ZrTiN(001) (C2/m), 4.9 Å thick by HSE06 (remark: doubtful: the average over energy may be far from the value at the Fermi level itself, and can even change the other way) → DOS near E$_{F}$ (about ±0.2 eV) 0.369 states/eV per atom
KFeSSe (P2), neutral K vacancy (site 1 of 2), 48-atom cell, from the pure elements by SCAN+rVV10 (remark: doubtful: it includes the strain energy of another functional's geometry) → E$_{form}$ 3.4 eV
NbMo$_{2}$RuN$_{4}$ (P3m1), neutral antisite ruthenium on the molybdenum sublattice (site 2 of 2), 32-atom supercell, referenced to the pure elements by revTPSS (remark: doubtful: it includes the strain energy of another functional's geometry) → E$_{form}$ 2.1 eV
Al$_{2}$Cu (P2$_{1}$/m) by r2SCAN → average volume per atom 14 Å³/atom [lab value: Al2Cu (I4/mcm): volume 14.96 Å³/atom (diffraction)]
half-Heusler TiNiSb, platinum atom occupying a nickel lattice site, substitution level 1/8 by LDA (remark: doubtful: it includes the strain energy of another functional's geometry) → ΔE$_{sub}$ -0.2 eV
Hf$_{2}$VSe$_{3}$Te$_{3}$ (Cm) by r2SCAN+D3(BJ) → ΔH$_{f}$ -1.0 eV/atom
Cu$_{2}$ZnSiSe$_{4}$ (Pmn2$_{1}$), germanium atom occupying a copper lattice site, substitution level 1/8 by r2SCAN (remark: doubtful) → total spin moment m$_{s}$ of the cell 0.333 μ_B, maximum local spin moment 0.081 μ_B
Pt$_{2}$Pd$_{2}$Ni$_{5}$ (C2/m) by EAM (force field) → average volume per atom 13 Å³/atom
Sc$_{6}$IrSb$_{2}$ (P31m), neutral antisite antimony on the scandium sublattice (11-fold site), cell size N$_{atoms}$ = 27 by rMS-RPBEl → DOS near E$_{F}$ (about ±0.4 eV) 0.872 states/eV per atom
BaSr$_{2}$Zn$_{4}$(100) (Immm), 11.0 Å thick by HSE06 (remark: doubtful: it includes the strain energy of another functional's geometry) → E$_{surf}$ 0.5 J/m^2
Pd$_{7}$Ni$_{5}$(100) (C2/m), 16.3 Å thick by PBEsol → calculated band gap E$_{g}$ 0.0 eV
Cd$_{2}$ZnS$_{2}$Te (Cm) by PBEsol → transverse wave speed c$_{T}$ in a polycrystalline solid 1.937 km s⁻¹, θ$_{D}$ from the mean sound velocity 220.4 K
MgLa$_{2}$NbO$_{6}$ (R$\bar{3}$) by OFR2 → DOS near E$_{F}$ (about ±0.4 eV) 0.418 states/eV per atom
chalcopyrite MgSiAs$_{2}$ (I$\bar{4}$2d), iron atom occupying a magnesium lattice site, substitution level 1/10 by PBEsol → total spin moment m$_{s}$ of the cell 4 μ_B, maximum local spin moment 3.030 μ_B
pyrite-type GeN2 (Pa-3), Cl substituting for Ge, 1 in 8 by PBEsol (remark: doubtful: the moment doesn't fit the electron count, so bands are partly filled on this k-mesh) → total spin moment m$_{s}$ of the cell 0.776 μ_B, maximum local spin moment 0.243 μ_B
MnPdGa$_{2}$(110) (P4/mmm), 5.9 Å thick by PBEsol → mean nearest-neighbour (NN) spacing 2.610 Å, film thickness t from the outermost nuclear positions 4.204 Å, shortest nearest-neighbor distance 2.592 Å
Au$_{9}$AgIn$_{2}$ (P4/mmm), neutral silver self-interstitial, cell size N$_{atoms}$ = 24 by HSE12s (remark: doubtful) → DOS near E$_{F}$ (about ±0.4 eV) 0.252 states/eV per atom
CsGaCl$_{3}$(010) (P$\bar{1}$), 19.9 Å thick by r2SCAN → ionization energy 6.1 eV
ZnBi$_{2}$F$_{12}$, 2D sheet by HISS → E$_{vac}$ − E$_{CBM}$ 7.8 eV
NiAu$_{2}$Zn$_{3}$ (P4/mmm) by r2SCAN → average volume per atom 14 Å³/atom
AuF$_{2}$ (Cmce), zinc atom occupying a gold lattice site, substitution level 1/8 by r2SCAN+D3(BJ) → DOS near E$_{F}$ (about ±0.4 eV) 0.339 states/eV per atom
Ti$_{2}$WAl (P4/mmm) by r2SCAN+SOC → DOS near E$_{F}$ (about ±0.4 eV) 0.614 states/eV per atom
Fe4Pt5Ni4 (I4/m), (101) surface, 6.9 Å film by PBEsol → total magnetic moment per atom 1.3 Bohr magnetons per atom
PtS2 (Pbca), sheet, 4 layers by vdW-DF-cx → E$_{vac}$ − E$_{CBM}$ 4.1 eV